DFT results

DFT-HSE06 run on LaMnPO (P4/nmm, tetragonal), pressure: 4 GPa finished: calculated lowest direct bandgap = 1.824 eV, largest on-site spin moment = 3.914 Bohr magnetons [experiment: LaMnPO (P4/nmm) at ambient pressure: band gap 1.0 eV (295 K, infrared transmission); LaMnPO (ZrCuSiAs type tetragonal, P4/nmm) at ambient pressure: ordered moment 3.28 μB (powder, for Mn, neutron diffraction)]
optB88-vdW run on wurtzite SiGe (P6_3mc, hexagonal) finished: calculated lowest direct bandgap = 0.481 eV
HSE06@PBE run on CaCdI4 (P2/m, monoclinic) finished: calculated lowest direct bandgap = 3.267 eV
DFT-PBEsol run on lithium calcium germanate (I-42m, tetragonal) finished: calculated lowest direct bandgap = 4.360 eV
DFT-HSE06 run on ScPb2BiO6 (Amm2, orthorhombic) finished: calculated lowest direct bandgap = 0.637 eV
GW (G0W0@PBE) run on zinc-blende gallium(III) arsenide (F-43m, cubic), uniaxially strained by +1% along [111] finished: calculated lowest direct bandgap = 0.900 eV [experiment: unstrained GaAs (zincblende, F-43m): band gap 1.42 eV (300 K, spectroscopic ellipsometry)]
DFT-r2SCAN run on w-boron nitride (P6_3mc, hexagonal), biaxially strained by +1.5% in the (0001) plane finished: calculated lowest direct bandgap = 8.698 eV [experiment: BN (hexagonal (layered), P63/mmc): smallest direct gap 6.42 eV (film, 300 K, photocurrent excitation spectroscopy)]
DFT-PBE run on Pb2SnTiO6 (P4/mmm, tetragonal) finished: calculated lowest direct bandgap = 1.832 eV
rev-vdW-DF2 run on β-bismuth monoiodide, biaxially strained by +1% in the (100) plane finished: calculated lowest direct bandgap = 0.472 eV [experiment: BiI (C2/m): band gap 0.14 eV (ARPES on cleaved)]
DFT-PBE run on ZnSiN2 (P3m1), +1.6% uniaxial strain along [1-100] finished: calculated lowest direct bandgap = 0.672 eV
HSE06@PBE run on AlBN2 (Pmmn, orthorhombic) finished: calculated lowest direct bandgap = 5.000 eV
DFT-HSE06 run on ZnGa6SiN8 (Pm), on the lattice of ZnIn6SiN8 (remark: doubtful: the step to a band edge, which was taken from another method's bands, may not hold here) finished: calculated lowest direct bandgap = 1.510 eV